silver cyanide in R3m, (11-20) plane strained biaxially by +1% / PET-OMAD-S+D3(BJ) (machine-learned potential) (remark: doubtful: it relaxed to a cell whose proportions differ from the given one's by over 8%) / elastic strain energy 2.624 meV atom⁻¹ / avg. in-plane stress (+ = tension) 2.458 GPa
NaFeO3 in R-3 / LAK / maximum spin magnetic moment on a single atom 2.649 μB
W2Re2S7Te in Pm / rev-vdW-DF2 (remark: doubtful: it includes the strain energy of another functional's geometry) / E_f -0.57 eV/atom
In3Al3P4As2 in P3m1 / PBEsol / E_f -0.33 eV/atom
KPuCO5 in P63/mmc / r2SCAN / mean atomic volume 14.0 Å3/atom; vs experiment: volume = 13.78 Å³/atom (diffraction)
Sc4GeAsTe2 in P2/m / OFR2 / E_f -1.30 eV/atom
Sc4BSb2 in I4/mmm, (100) plane strained biaxially by -3% / LDA / calculated VBM–CBM gap 0.00 eV
C8H9NSe in P-1, at 1.5 GPa / HSE06+D3(BJ) / lowest optical phonon frequency at Γ (imaginary shown as negative) 56.37 1/cm
La2Co2O5 in Pbam / MACE-MPA-0 (machine-learned potential) (remark: doubtful: it relaxed to a cell whose proportions differ from the given one's by over 8%) / mean atomic volume 13.2 Å3/atom
Nb2SeS in Fmm2 / OFR2 (remark: doubtful: it includes the strain energy of another functional's geometry) / relative energy taking the Pmm2 atomic ordering with 25% unlike-species pairs as zero 9.514 meV atom⁻¹
Fe2Mn in P-3m1 / MACE-MPA-0 (machine-learned potential) / G_Hill 78.43 GPa / E_VRH 191.4 GPa / C11 275.8 GPa / C12 50.88 GPa / C13 14.21 GPa / C33 315.6 GPa
Sr3Ru2O7 in I4/mmm / HSE06 / N(E) within ~0.4 eV of EF 0.179 states/eV per atom / electron spin polarization in an energy window around EF -95.89 % / maximum spin magnetic moment on a single atom 1.261 μB
Sc2InGa2N5 in R3m, at a pressure of 1.5 GPa / PBEsol / calculated smallest direct gap 1.264 eV
MAX-phase V2GaC / r2SCAN+D3(BJ)-ATM+SOC / N(E) within ~0.2 eV of EF 0.559 states/eV per atom
V2WMn2 in R-3m / PBEsol / mean atomic volume 12.4 Å3/atom
Ni2Co7 in Immm, +2% (100) biaxial strain, out-of-plane dimension fixed / SevenNet-0 (machine-learned potential) / elastic strain energy 9.826 meV atom⁻¹ / avg. in-plane stress (+ = tension) 7.271 GPa